Computed values

Measurements on FeCo2In (Fm-3m) find a = 5.716 Å (diffraction). Calculations on Heusler FeCo2In (Fm-3m, cubic) with DFT-r2SCAN yield a calculated density of 9.134 g cm⁻³, an average nearest-neighbor distance of 2.573 angstrom, a lattice constant a of 5.942 angstrom and an average of the 8 shortest interatomic distances from the In site of 2.573 angstrom.
Calculations on Ge3Si (Pmma, orthorhombic) (-1.5% biaxial strain in the (010) plane) with DFT-r2SCAN (remark: without LO-TO splitting) yield a highest optical phonon frequency at Γ of 414 cm⁻¹.
Calculations on NaBaTeF (P4/nmm, tetragonal) with PET-MAD-S 1.6 (machine-learned potential) yield an arithmetic mean of the Voigt and Reuss shear moduli of 17.48 GPa, a VRH Young's modulus of 44.43 GPa, an elastic stiffness coefficient c11 of 65.11 GPa, an elastic stiffness coefficient c12 of 11.44 GPa, an elastic stiffness coefficient c13 of 24.59 GPa and an elastic stiffness coefficient c33 of 41.46 GPa.
With DFT (LDA), we obtain for TiMo3 (P4/mmm) a DOS within ~0.2 eV of EF of 0.748 states/eV per atom and an average Fermi velocity of 5.900 10⁵ m/s.
As measured, LuH2 (Fm-3m) has a volume of 10.62 Å³/atom (diffraction). With optPBE-vdW, we obtain for fluorite-type LuH2 an average volume per atom of 10.6 Å3/atom.
Calculations on CsLiZrF6 (P312, trigonal) with DFT (LDA) yield an E_f of -3.62 eV/atom.
Calculations on Sr2Sb2O5 (C2/m, monoclinic) with DFT-r2SCAN (remark: doubtful) yield a me* of 1.46 m_0.
Calculations on Ag2Pb2S3 (C2/m) with DFT-HSE06 yield a calculated density of 6.741 g cm⁻³, an average nearest-neighbor distance of 2.616 angstrom, a lattice constant a of 14.01 angstrom, a unit cell dimension b of 4.282 angstrom, a c of 6.884 angstrom and an angle β between the conventional lattice vectors a and c of 119.9 deg.
With vdW-DF-C09, we obtain for PdO2F (C2221) a DOS within ~0.2 eV of EF of 0.461 states/eV per atom.
With DFT-r2SCAN, we obtain for Fr2Rb6TeSe3 (Fmm2, orthorhombic) an average volume per atom of 48.2 Å3/atom.
Calculations on LaCuAu2 (I4/mmm, tetragonal) with DFT-HSE06 yield an E_f of -0.47 eV/atom.
Calculations on BaHfV2O8 (P-3m1, trigonal) (+2% biaxial strain in the (10-10) plane, other dimensions held) with HSE06+BSE yield an EB of the lowest-lying direct exciton of 1.370 eV, a spectral position of the lowest-energy bright exciton of 3.626 eV and a refractive index n at 589 nm with electron-hole interaction of 2.034.
With DFT-r2SCAN, we obtain for V4GaAlN2 (P-6m2, hexagonal) an average volume per atom of 11.5 Å3/atom.
Calculations on LiSc2In (Cmcm) with DFT-PBEsol yield an E_f of -0.26 eV/atom.
With DFT-r2SCAN, we obtain for CsRbMg3SiAs4 (P2, monoclinic) a shortest bond length from Mg to its first coordination sphere of 2.611 angstrom and a distance from magnesium to the furthest atom in its first coordination sphere of 3.061 angstrom.
With DFT-PBEsol, we obtain for Ba2CaB2Te2Se4 (P-1, triclinic) a directionally averaged hole effective mass (harmonic mean) of 0.519 m_0.